Calculated properties

In experiments on Y2GeO5 (C2/c), b = 6.829 Å (300 K, powder XRD, on the paper's own axes). In experiments on unstrained Y2GeO5 (phase not stated), the density is 4.83 g/cm³. PBEsol gives Y2GeO5 [C2/c] (-1.2% biaxial strain in the (100) plane) an a of 14.95 angstrom, a unit-cell parameter b of 6.718 angstrom, a lattice constant c of 10.27 angstrom, a mass per unit volume of 5.013 g cm⁻³, an average nearest-neighbor distance ⟨d_NN⟩ of 1.916 angstrom and a shortest Y–neighbor distance in the first coordination shell of 2.185 angstrom.
Experimentally, RuO4 (C2/c) has a density of 3.29 g/cm³ (monoclinic, relative density). r²SCAN+D3(BJ) predicts that the ruthenium oxide RuO4 [C2/c, monoclinic] has an a of 9.143 angstrom, a unit-cell parameter b of 4.307 angstrom, a lattice constant c of 8.271 angstrom, a mass per unit volume of 3.767 g cm⁻³, an average nearest-neighbor distance ⟨d_NN⟩ of 1.688 angstrom and a β (conventional cell) of 116.7 degrees.